DFT results

r2SCAN run on MgCd2Se3 in Cmc21 finished: volume = 28.0 Å³/atom
PBE+U run on YZn3CoO6 in R3m finished: volume = 12.5 Å³/atom
optB88-vdW run on ordered Si1.5Ge0.5C in Imm2 finished: volume = 13.7 Å³/atom
SevenNet-0 (machine-learned potential) run on ZrHfO4 in P21 finished: volume = 11.9 Å³/atom
vdW-DF-cx run on B2 IrAl in Pm-3m finished: volume = 13.5 Å³/atom
r2SCAN run on ZrSiO4 in P21/c finished: volume = 10.0 Å³/atom [experimental value: ZrSiO4 (I41/amd): volume 10.93 Å³/atom (diffraction)]
PBE run on Ge5C3 in Pmm2 finished: volume = 14.6 Å³/atom
AM05 run on Nb2Se5 in I4/mmm, at 6 GPa finished: volume = 25.1 Å³/atom
PBEsol run on WCo3Si4 in R3 finished: volume = 11.8 Å³/atom
PBEsol run on chalcopyrite CdSiAs2 in I-42d finished: volume = 23.8 Å³/atom
r2SCAN run on θ-Al2O3 in C2/m, +1% uniaxial strain along [010] finished: volume = 9.4 Å³/atom [experimental value: unstrained Al2O3 (C2/m): volume 9.37 Å³/atom (diffraction)]
rev-vdW-DF2 run on TiGe in F-43m finished: volume = 24.9 Å³/atom
PBEsol run on ordered PbS0.75Te0.25 in R-3m finished: volume = 27.5 Å³/atom
PET-MAD-S 1.6 (machine-learned potential) run on ordered InSe0.125S0.125Te0.75 in Cmm2, at 1.5 GPa finished: volume = 29.7 Å³/atom
PBE run on Sn2SSe in P4/mmm, +0.8% uniaxial strain along [100] finished: volume = 26.5 Å³/atom
PBEsol run on Fe4Se3Te in Pmm2 finished: volume = 15.4 Å³/atom
PBE run on Ga3AsSb2 in Imm2, +1% uniaxial strain along [010] finished: volume = 28.0 Å³/atom
PET-OMat-S+D3(BJ) (machine-learned potential) run on K2MgFeF6 in C2/m finished: volume = 13.8 Å³/atom
r2SCAN run on ordered Ge0.625Si0.375 in Pmm2, -1.5% uniaxial strain along [100] finished: volume = 21.4 Å³/atom
PET-OMAD-S+D3(BJ) (machine-learned potential) run on MgI2O6 in P3, -1.6% biaxial strain in the (0001) plane (remark: doubtful: it relaxed to a cell whose proportions differ from the given one's by over 8%) finished: volume = 12.8 Å³/atom
PBE run on MnFe4Pt2Co3 in Pm finished: volume = 12.7 Å³/atom
PET-OMat-S+D3(BJ) (machine-learned potential) run on SrCu2B2O6 in I4/mcm, +2% biaxial strain in the (100) plane (remark: not the ground state) finished: volume = 12.7 Å³/atom [experimental value: unstrained SrCu2B2O6 (I4/mcm): volume 12.25 Å³/atom (diffraction)]
rev-vdW-DF2 run on GeTiO3 in R-3 finished: volume = 14.2 Å³/atom
MACE-MPA-0 (machine-learned potential) run on PbS in P63/mmc finished: volume = 27.6 Å³/atom [experimental value: PbS (Fm-3m): volume 25.98 Å³/atom (200 K, diffraction)]
CHGNet 0.3.0+D3(BJ) (machine-learned potential) run on ordered GaP0.5As0.5 in Cm, +3% uniaxial strain along [100] finished: volume = 21.3 Å³/atom
PBEsol run on Hf2ZrSnO8 in P1, +2.4% uniaxial strain along [001] finished: volume = 11.7 Å³/atom
MACE-MPA-0 (machine-learned potential) run on MgZn2O3 in Cmc21, Cmc21 order with 33% unlike pairs finished: volume = 12.3 Å³/atom
LDA run on ordered In0.5Ga0.5Se in P-3m1 finished: volume = 26.0 Å³/atom
MS2 run on ordered Sc0.8Al0.1In0.1N in P-1 finished: volume = 11.3 Å³/atom
BLYP run on wurtzite AlSb finished: volume = 31.7 Å³/atom [experimental value: AlSb (F-43m): volume 28.86 Å³/atom (diffraction)]
SevenNet-l3i5+D3(BJ) (machine-learned potential) run on SrCdAsCl in Pmm2 (remark: doubtful) finished: volume = 25.4 Å³/atom
LDA run on ordered Mg0.2Zn0.8O in R3m, -2.25% biaxial strain in the (0001) plane finished: volume = 11.3 Å³/atom